Simulation summary

PBEsol predicts that Ru3PdAl4 (space group Pmmm, no. 47) has a volume of 13 Å³ per atom.
r²SCAN+SOC predicts that Ti3Ir2AuGa2Al (space group Amm2, no. 38) has a volume of 15 Å³ per atom.
MACE-MPA-0 (machine-learned potential) gives KInSTe (space group Cc, no. 9) a volume of 36 Å³ per atom.
HISS predicts that ordered Sn0.5Ge0.2Si0.3 (space group R3m, no. 160) (at p = 3 GPa) has a volume of 26 Å³ per atom.
HSE06 gives MnRh2Ga (space group Fm-3m, no. 225) (uniaxially strained by +0.75% along [001]) a volume of 14 Å³ per atom.
r2SCAN gives Y4Bi3Sb (space group Cmmm, no. 65) a volume of 31 Å³ per atom.
HISS predicts that B5N2Sb2As (space group Cm) has a volume of 11 Å³ per atom.
PET-OMAD-S (machine-learned potential) gives SnHg2ZnS4 (space group I-42m, no. 121) a volume of 25 Å³ per atom.
r2SCAN gives CaMgZn2Bi2N6 (space group P1, no. 1) a volume of 15 Å³ per atom.
BLYP+D3(BJ) predicts that LiAgSe (space group Cmme, no. 67) (remark: doubtful: it relaxed to a cell whose proportions differ from the given one's by over 8%) has a volume of 20 Å³ per atom.
optB86b-vdW gives ordered TiIn0.5Ga0.5 (space group P4/mmm, no. 123) a volume of 17 Å³ per atom.
r2SCAN predicts that Rh2Ga2Ge (space group P-3m1, no. 164) has a volume of 15 Å³ per atom.
r²SCAN+rVV10 predicts that ordered In1.5Ga0.5O3 (space group R3, no. 146) has a volume of 12 Å³ per atom.
HSEsol gives ordered Mg0.5Zn0.5BeSe2 (space group P-42m, no. 111) a volume of 20 Å³ per atom.
r2SCAN gives Hf2TiCoV4Ge4 (space group Amm2, no. 38) (at p = 10 GPa) a volume of 15 Å³ per atom.
MACE-MPA-0 (machine-learned potential) gives Hg6SSe2Te3 (space group Pm, no. 6) a volume of 33 Å³ per atom.
When unstrained TiRhAs (Pnma) is measured, the volume is 14.88 Å³/atom (diffraction). r2SCAN gives TiRhAs (space group F-43m) (-1% uniaxial strain along [111]) a volume of 17 Å³ per atom.
HISS gives PtAu2Al (space group I4/mcm, no. 140) a volume of 16 Å³ per atom.
r2SCAN predicts that TaWMo2P4 (space group Fmm2, no. 42) has a volume of 15 Å³ per atom.
vdW-DF-C09 predicts that ordered Ca2LaAl0.5In0.5O (space group I4/mmm, no. 139) has a volume of 23 Å³ per atom.
r2SCAN gives Li2AlBSe4 (space group I-4) a volume of 21 Å³ per atom.
revPBE0 predicts that ordered Sn0.25Ge0.75Te (space group Pm-3m, no. 221) has a volume of 28 Å³ per atom.
PBEsol gives Sr2PtSe (space group P4/mmm, no. 123) a volume of 29 Å³ per atom.
GFN1-xTB (tight binding) gives Al3PAs2 (space group Imm2, no. 44) (at p = 4 GPa) a volume of 20 Å³ per atom.
rMS-RPBEl gives FrBiN2 (space group Fd-3m, no. 227) a volume of 29 Å³ per atom.
PET-OMat-S (machine-learned potential) gives ordered Ga0.25Al0.75P0.75Sb0.25 (space group Cm, no. 8) a volume of 23 Å³ per atom.
r2SCAN predicts that TiRh2Ge2 (space group I4/mmm, no. 139) ((001) biaxial strain, ε = +2%) has a volume of 16 Å³ per atom.
LDA gives PSeCl (space group P3m1, no. 156) a volume of 21 Å³ per atom.
PBEsol gives BaCaMg (space group I4mm) a volume of 40 Å³ per atom.
HSE06 predicts that Zn2CdHg3O6 (space group P1) has a volume of 15 Å³ per atom.
PBEsol gives ZrNb5 (space group C2/m, no. 12) a volume of 18 Å³ per atom.
r2SCAN gives Li2TlGaSe4 (space group I-4, no. 82) a volume of 25 Å³ per atom.